Within PBEsol, indium sesquioxide (0 1 0) [No. 60] (8.3 Å thick film) is found to have a valence band maximum below the vacuum level of 6.39 eV. Measurements on In2O3 (Ia-3) find an ionisation energy of 8.15 eV.

A neutral oxygen interstitial in KBa4Sb3O [No. 140] (periodic cell with 36 atoms) was studied in HSEsol, where its theoretical width of the largest electronic gap close to E_F equals 1.706 eV and its theoretical energy gap between occupied and unoccupied states equals 1.706 eV.

A neutral Mn vacancy in rhodochrosite (MnCO3) [R-3c] (40-atom cell) was studied in r2SCAN, where its average outward relaxation of the first-neighbor shell around the defect equals 0.228 angstrom and its maximum displacement of a host atom from its unrelaxed position equals 0.313 angstrom.

Si5C3 [No. 8] was studied in PBEsol, where its ΔH_f equals 0.33 eV/atom.

Within r2SCAN+D3(BJ), Na3Li3ZnGa2 [Cm] (remark: doubtful: it includes the strain energy of another functional's geometry) is found to have an enthalpy of mixing ΔH_mix from the C2/m end members Na6ZnGa2 and Li6ZnGa2 of 43.53 meV atom⁻¹.

Within LDA, a two-dimensional (2D) nanosheet of hafnium disulphide is found to have a conduction band minimum below the vacuum level of 5.41 eV.

Within PBE, cubic indium(III) phosphide (1 1 0) [No. 216] (10.5 Å thick film) is found to have a valence band maximum below the vacuum level of 5.19 eV. In the lab, it shows an ionisation energy of 5.85 eV ((110) face, photoemission).

Within PBE+D3(BJ), Sb substituting for Ge in Cd2SnGeO6 [R3] (1 in 4) (remark: doubtful: it includes the strain energy of another functional's geometry) is found to have a substitution energy E_sub of 1.11 eV.

Within r2SCAN, ordered Si0.5Ge0.5 (0 0 1) [No. 15] (H-passivated thin film, t = 9.6 Å) is found to have a surface energy referenced to the bulk and molecular H2 of 0.192 J/m².

Within PBE, MnFe2Co2 [No. 12] is found to have a separation of the closest pair of atoms of 2.450 angstrom.

Within PBEsol, ScInGa3AlN6 [No. 8] (remark: doubtful) is found to have a reciprocal of the direction-averaged inverse hole effective mass of 1.264 m0.

Within PBEsol, beta-YDS [No. 12] is found to have a unit cell dimension a of 6.855 angstrom, a cell length b of 8.965 angstrom, a c of 4.736 angstrom, a ρ of 4.034 g/cm^3, an average nearest-neighbor distance of 1.744 angstrom and a lattice parameter β (conventional cell) of 101.8 deg. In experiments on it, a = 6.873, b = 8.97, c = 4.718 Å (298 K, on the paper's own axes) and the density is 4.05 g/cm³ (keiviite, monoclinic, thortveitite group).

ordered In0.5Al0.5P0.5As0.5 (11-20) [No. 160] (6.2 Å thick film) was studied in PBE, where its conduction band minimum below the vacuum level equals 4.74 eV.

Within PBE, a neutral cobalt vacancy in BeCo [No. 221] (supercell size: 32 atoms, chemical potential limit: Co-rich) is found to have a formation energy of 1.86 eV.

Within LDA, La3Y3Nb2O14 [No. 5] is found to have a ΔH_f of -3.69 eV/atom.

ordered ZnS0.5Se0.5 (11-20) [No. 160] (7.8 Å thick film) was studied in RPBE (remark: doubtful: it includes the strain energy of another functional's geometry), where its surface formation energy equals 0.19 J/m².

Within PET-OMat-S (machine-learned potential), Pd3Pt5 [I4/mmm] is found to have a bulk modulus of 214 GPa.

Co3Re [No. 44] was studied in PET-OMat-S (machine-learned potential), where its ΔH_f equals 0.08 eV/atom.

Within PBEsol, ordered Hf0.5Ti0.5GeSi (1 1 0) [No. 22] (8.6 Å thick film) is found to have an average nearest-neighbor distance of 2.566 angstrom, a slab thickness between the outermost nuclei of 7.578 angstrom and a separation of the closest pair of atoms of 2.525 angstrom.

Sb2SSeTe (0 1 0) [No. 11] (4.1 Å thick film) was studied in PBE, where its conduction band minimum below the vacuum level equals 3.47 eV.

A bismuth-on-germanium substitution (site 2 of 2) in GST-225 [No. 8] (substituted fraction x = 1/8) was studied in rev-vdW-DF2 (remark: doubtful: it includes the strain energy of another functional's geometry), where its substitution energy E_sub equals -0.15 eV.

A phosphorus-on-carbon substitution (next to 3 Nb and 1 Si) in NbSiC2 [No. 160] (substituted fraction x = 1/14) was studied in LDA (remark: doubtful: it includes the strain energy of another functional's geometry), where its substitution energy E_sub equals 0.13 eV.

Ti2Pd3 (0 0 1) [No. 63] (9.3 Å thick film) was studied in r2SCAN, where its DOS within ~0.2 eV of E_F equals 0.857 states/eV per atom.

A sheet of WS2 [P63/mmc] (2 layers) was studied in PBE, where its valence band maximum below the vacuum level equals 5.27 eV. Experimentally, WS2 (R3m) has an ionisation energy of 5.74 eV (film, 1 layer).

Within PBEsol, CuIn2PS2 (1 0 0) [No. 119] (8.0 Å thick film) is found to have an average nearest-neighbor distance of 2.379 angstrom, a slab thickness between the outermost nuclei of 6.898 angstrom and a separation of the closest pair of atoms of 2.217 angstrom.

Within PBE, PtCo2Si6 [No. 71] is found to have a DOS within ~0.2 eV of E_F of 0.297 states/eV per atom.

TaNbCN [No. 156] was studied in PBE, where its ΔH_f equals -0.73 eV/atom.

Within PBE, rock-salt barium telluride (1 1 0) [No. 225] (9.8 Å thick film) (remark: doubtful: it includes the strain energy of another functional's geometry) is found to have a surface formation energy of 0.56 J/m².

Within PBE0@PBE, a two-dimensional (2D) nanosheet of ordered SnS0.5Se0.5 [No. 26] (3-layer slab) (remark: doubtful) is found to have a valence band maximum below the vacuum level of 5.08 eV.

Within r2SCAN, a neutral B interstitial in Ti3PtSi4 [Pm] (32-atom cell, from the pure elements) (remark: doubtful: it includes the strain energy of another functional's geometry) is found to have a formation energy of 0.67 eV.

A neutral O interstitial in ZnO [P42/mnm] (32-atom cell) was studied in HSE06@PBE, where its theoretical width of the largest electronic gap close to E_F equals 2.848 eV and its theoretical energy gap between occupied and unoccupied states equals 2.848 eV. In the lab, undoped ZnO (phase not stated) shows a band gap of 3.35 eV (bulk literature value).

Ga2AlPAs2 (1 0 0) [No. 119] (7.9 Å thick film) was studied in PET-OMat-S (machine-learned potential), where its surface formation energy equals 0.65 J/m².